Computed values

r2SCAN+rVV10 gives Na2Ca(O2)2 (space group Immm) a density of 2.45 g/cm3, a decomposition energy (negative if stable) of 76 meV/atom and a crystal binding energy relative to isolated atoms of 3.87 eV atom⁻¹.

r2SCAN meta-GGA predicts that ScZr₂N₃ (space group P4/nmm) (spin-orbit: if heavy) has a smallest principal value of the phonon-limited resistivity tensor at 300 K of 15.22 micro-ohm cm, a ρ_max/ρ_min over crystal directions of 1.55, a phonon-limited resistivity at 77 K from the Ziman formula (r2SCAN, including any spin-orbit correction) of 1.41 micro-ohm cm, a (1/ρ)(dρ/dT) of the phonon-limited resistivity at 300 K in r2SCAN with any SOC correction of 0.439 % per K, an electron transport relaxation time τtr at 300 K (Drude model, r2SCAN, incl. any SOC correction) of 6.2 fs and a Drude plasma frequency from r2SCAN, SOC-corrected where applicable of 6.78 eV.

DFT (PBEsol) gives Sc₃BiN (space group Pm3̄m) an E_form of -1.12 eV atom⁻¹.

r2SCAN meta-GGA predicts that ZrSiO4 (space group Cmcm) has an average volume per atom of 12.4 Å3/atom. When ZrSiO4 (I41/amd) is measured, the volume is 10.88 Å³/atom (diffraction).

HSE06 hybrid DFT gives HfOS (space group P213) a calculated direct band gap of 4.78 eV and a calculated band gap including spin-orbit coupling of 3.88 eV.

Boltzmann equation in PET-MAD, on a structure that the potential relaxed and DFT didn't predicts that KCaVO4 (space group P21/c) (temperature: 300) has an average κL at 300 K (MLIP, BTE) of 1.00 W m-1 K-1, a lattice thermal conductivity (LTC) along the highest-LTC direction, MLFF-based BTE, 300 K of 1.29 W m-1 K-1, a lattice contribution to the thermal conductivity at 300 K, minimized over direction (Boltzmann equation, ML interatomic potential) of 0.77 W m-1 K-1, a MLIP-based Boltzmann-transport lattice thermal conductivity anisotropy (highest/lowest direction) at 300 K of 1.67, an orientation-averaged phonon thermal conductivity at 300 K excluding phonon-isotope scattering (BTE with MLIP force constants) of 1.00 W m-1 K-1 and an average fractional linewidth Γ/ω at T = 300 K from the phonon BTE with an ML potential of 6.14 %.

anisotropic Eliashberg theory in PBEsol, with spin-orbit coupling predicts that OsSb₃ (space group Im3̄) has an anisotropic Eliashberg Tc with SOC of 7.5 K.

r2SCAN meta-GGA gives Y₃O₂Cl (space group P6₃/mmc) an incompressibility of 83 GPa.

HSE06 hybrid DFT gives CaNiCo2O6 (space group C2/m) (temperature: 300) a c-axis κl at T = 300 K obtained by solving the BTE at the HSE06 level of 11.33 W m-1 K-1.

r2SCANh gives Mg₄Al₂Te₇ (space group C2) an E_form of -0.90 eV atom⁻¹.

r2SCAN meta-GGA gives SiBCP (space group P3m1) a density of 3.02 g/cm3, a decomposition energy (negative if stable) of 136 meV/atom and a crystal binding energy relative to isolated atoms of 5.72 eV atom⁻¹.

r2SCAN meta-GGA gives Cs3Al3Si20 (space group Pm-3n) a total magnetic moment per atom of 0.00 μB/atom.